At the MACE-MPA-0 (machine-learned potential) level, θ-Al2Cu shows an energy of formation of -0.15 eV/atom. In experiments on it, the formation enthalpy is -9.75 kcal/mol (298 K).
According to PBEsol+U, TiO2 (anatase) (at p = 8 GPa) has a volume of 11.0 Å³/atom. Experimentally, TiO2 (I41/amd) at ambient pressure has a volume of 11.36 Å³/atom (diffraction).